How well do first-principles methods describe Pb2(BO3)F (P63/m)?

Volume. Calculations give 16.08 Å³/atom with r2SCAN. Measurements give 15.75 Å³/atom (296 K, diffraction).